Computed values

Task: estimate the GFN1-xTB (tight binding) result for Si6GeSn5 (P3m1).
Answer: bulk modulus B_0 62 GPa

Task: estimate the PET-OMat-S (machine-learned potential) result for Mn3TeO6 (R-3) (biaxially strained by -2.25% in the (11-20) plane) (remark: not the ground state).
Answer: V/N 12 Å³/atom
Experimentally, unstrained Mn3TeO6 (R-3) has a volume of 12.11 Å³/atom (293 K, diffraction).

Q: What does PBEsol give for AlCuPt (P3m1)?
A: The V/N is 14 Å³/atom.

Task: estimate the PBE result for Co4LaB4 (P42/n).
Answer: V/N 11 Å³/atom

Q: What does PBEsol give for a sheet of GeSSe (+3% biaxial strain in its plane) (remark: doubtful: the gap is so narrow that the bands may be inverted)?
A: The average electron effective mass is 0.27 mₑ.

Q: What does LDA give for ordered Hf0.25Ti0.75O2 (P-4m2)?
A: The computed E_gap is 2.3 eV.

Q: What does PBEsol give for cubic Fe3O4 (at p = 4 GPa)?
A: The length of lattice vector a is 8.210 Å, the ρ is 5.558 g/cm3, the average nearest-neighbour interatomic distance is 1.892 Å, the minimum first-shell coordination distance d_min of Fe is 1.842 Å, the longest center-to-vertex distance in the Fe coordination polyhedron is 2.016 Å and the volume change is -2.038 %.
Experimentally, Fe3O4 (inverse spinel, Fd-3m) at ambient pressure has a = 8.396 Å. Experimentally, Fe3O4 (magnetite, inverse spinel, Fd-3m) at ambient pressure has a density of 5.18 g/cm³.

Task: estimate the PET-OMat-S (machine-learned potential) result for LiCdAuSn (F-43m).
Answer: lowest zone-centre optic mode frequency (negative when imaginary) 73.83 cm^-1

Q: What does PBE give for ZrGeO4 (Cmmm)?
A: The ρ is 5.524 g/cm3, the average nearest-neighbour interatomic distance is 1.957 Å, the length of lattice vector a is 6.589 Å, the lattice parameter b is 6.742 Å, the c lattice constant is 3.084 Å and the average of the 6 shortest interatomic distances from the Zr site is 2.095 Å.

Task: estimate the PET-OMat-S (machine-learned potential) result for Al6Cu2Co (P-3m1).
Answer: lowest zone-centre optic mode frequency (negative when imaginary) 86.26 cm^-1

Q: What does PBE give for ordered In0.5Al1.5O3 (R32) (R3 atomic arrangement with 38% mixed pairs)?
A: The average electron effective mass is 0.34 mₑ.

Task: estimate the PBE result for ordered AlP0.5Sb0.5 (R3m).
Answer: computed E_gap 0.4 eV

Task: estimate the r2SCAN result for a 2D sheet of NiSe.
Answer: DOS within ~0.2 eV of E_F 1.181 states/eV per atom

Q: What does r2SCAN+D3(BJ) give for PtZrS4 (P2/m)?
A: The average electron effective mass is 0.45 mₑ.

Task: estimate the LDA result for marcasite-type OsAs2.
Answer: computed E_gap 0.6 eV
Experimentally, OsAs2 (Pnnm) has an optical gap of 0.9 eV (at 300 K, by optical reflection, on a polycrystal).

Q: What does r2SCAN give for ReTiGe (P-62m) (uniaxial strain ε = +2% along [11-20])?
A: The V/N is 15 Å³/atom.